| Compound | Symmetry | System | Method | Remark | Highest Γ-point phonon frequency [cm^-1] | experiment |
|---|---|---|---|---|---|---|
| Ag$_2$PbSe$_2$ | P$\bar{3}$m1 | - | PET-MAD-S 1.6 (machine-learned potential) | without LO-TO splitting | 154 | - |
| InGaY4Sb6 | Cm | - | MACE-MPA-0 (machine-learned potential) | without LO-TO splitting | 170 | - |
| PtZn2Al | P63/mmc | - | HSE06 | without LO-TO splitting | 356 | - |
| InGa4PAs4 | R3m | +0.75% biaxial strain in the (0001) plane | HSE06 | without LO-TO splitting | 364 | - |
| AgCuAu$_2$Sc$_2$ | I4/mmm | - | r2SCAN | without LO-TO splitting | 246 | - |
| Re$_4$ZrHf | F$\bar{4}$3m | - | PET-OMat-S (machine-learned potential) | without LO-TO splitting | 251 | - |
| NbWC$_2$ | Pmm2 | cell parameters taken from WMoC$_2$ | PBEsol | without LO-TO splitting | 696 | - |
| delta-Al$_3$Pd$_2$ | - | - | PBEsol | without LO-TO splitting | 338 | - |
| SrAs$_2$O$_6$ | C2/m | cell parameters taken from SrV$_2$O$_6$ | r²SCAN+D3(BJ)-ATM | without LO-TO splitting | 807 | - |
| SnMgP$_2$O$_8$ | C2/m | -0.5% biaxial strain parallel to (100) | r2SCAN | without LO-TO splitting | 1249 | - |
| IrCa$_2$H$_5$ | I4mm | - | PBEsol | without LO-TO splitting | 1980 | - |
| LiAuH2 | R-3m | -1% uniaxial strain along [11-20] | r2SCAN | without LO-TO splitting | 2053 | - |
| Bi$_2$MgTe$_4$ | R$\bar{3}$m | applied [0001]–[1$\bar{1}$00] shear of +1.2% | r²SCAN+D3(BJ) | without LO-TO splitting | 216 | - |
| AlSiCN | P3m1 | - | PBEsol | without LO-TO splitting | 792 | - |
| VNIBr$_3$ | P$\bar{1}$ | cell parameters taken from VNICl$_3$ | PET-MAD-S 1.6+D3(BJ) (machine-learned potential) | without LO-TO splitting | 1059 | - |
| NiB | P6$_3$/mmc | - | PET-OMat-S (machine-learned potential) | without LO-TO splitting | 1107 | - |
| Ga$_2$Fe$_2$YC | P4/mmm | ε$_{biax}$ = +3% in the (001) plane, all other strains zero | SOGGA | without LO-TO splitting | 460 | - |
| Ga$_2$PdPtSr | I$\bar{4}$m2 | - | PBEsol | without LO-TO splitting | 213 | - |
| HgPtTi | P4/nmm | - | MACE-MPA-0 (machine-learned potential) | without LO-TO splitting | 183 | - |
| Zr$_4$GeC$_2$P | P$\bar{6}$m2 | - | PBEsol | without LO-TO splitting | 535 | - |
| In$_3$N$_2$P | I$\bar{4}$m2 | - | PBEsol | without LO-TO splitting | 492 | - |
| CoMo$_3$ | Cmmm | - | PBEsol | without LO-TO splitting | 279 | - |
| RuTi$_2$ScN | I4/mcm | - | SevenNet-0 (machine-learned potential) | without LO-TO splitting | 495 | - |
| MgGeO$_3$ | R32 | cell parameters taken from MgSiO$_3$ | PBEsol | without LO-TO splitting | 779 | unstrained MgGeO3 (R-3): highest zone-centre phonon 719 cm⁻¹ (powder, 293 K, Raman spectroscopy) |